Simulation summary

DFT (PBEsol) gives Cs2 Ge1 I6 Sn1 (P4/m, no. 83) a mean atomic volume of 43 Å3/atom.
DFT (PBEsol) predicts that Ag1 Al1 O8 W2 (C2/c, no. 15) has a mean atomic volume of 11 Å3/atom.
WC predicts that A15 Nb3Pt (Pm-3n, no. 223) (at 8 GPa) has a mean atomic volume of 16 Å3/atom. When Nb3Pt (Pm-3n) at ambient pressure is measured, the volume is 17.13 Å³/atom (diffraction).
PET-MAD-S 1.6 (machine-learned potential) gives Hf1 O8 Ti3 (C222, no. 21) a mean atomic volume of 12 Å3/atom.
r2SCAN+rVV10 gives caesium lead chloride (CsPbCl3) (R3m, no. 160) a mean atomic volume of 36 Å3/atom. Experimentally, CsPbCl3 (Pm-3m) has a volume of 35.22 Å³/atom (diffraction).
MEAM (force field) predicts that Co3 Fe4 Ni1 (Im-3m, no. 229) (-2% uniaxial strain parallel to [111]) has a mean atomic volume of 11 Å3/atom.
PET-MAD-S 1.6 (machine-learned potential) predicts that elemental silicon (Si) (C2/m, no. 12) (at 10 GPa) (remark: doubtful) has a mean atomic volume of 15 Å3/atom. As measured, Si (Fd-3m) at ambient pressure has a volume of 20.02 Å³/atom (298 K, diffraction).
r2SCAN meta-GGA gives Pb2 Sn1 Sr1 (P4/mmm, no. 123) (at 0.5 GPa) a mean atomic volume of 30 Å3/atom.
PET-OMAD-S (machine-learned potential) gives K2 La2 O7 Sr3 (Immm, no. 71) (+1.2% uniaxial strain parallel to [100]) a mean atomic volume of 18 Å3/atom.
rigid-ion Morse (force field) predicts that monoclinic zirconium(IV) oxide (P21/c, no. 14) (+2% uniaxial strain parallel to [001]) has a mean atomic volume of 12 Å3/atom. Experiment gives unstrained ZrO2 (P21/c) a volume of 11.70 Å³/atom (diffraction).
DFT (PBE) predicts that S1 Se1 Te1 Zn3 (P3m1, no. 156) has a mean atomic volume of 24 Å3/atom.
DFT (PBE) gives N6 Nb2 Ti3 V1 (Amm2, no. 38) ((001) in-plane biaxial strain of +3%) a mean atomic volume of 10 Å3/atom.
PET-OMat-S (machine-learned potential) gives Ca1 Mn1 Sn1 (P4/nmm, no. 129) (remark: not the ground state) a mean atomic volume of 25 Å3/atom. In experiments on it, the volume is 25.13 Å³/atom (diffraction).
PET-OMat-S (machine-learned potential) gives niccolite (nickel monoarsenide) a mean atomic volume of 14 Å3/atom. Measurements on NiAs (P63/mmc) find a volume of 14.07 Å³/atom (diffraction).
DFT (PBE) gives Cu2 Ni1 (Fm-3m, no. 225) a mean atomic volume of 14 Å3/atom.
DFT (PBEsol) gives Ge1 Sc2 Si1 (Amm2, no. 38) ((001) in-plane biaxial strain of +1%) a mean atomic volume of 18 Å3/atom.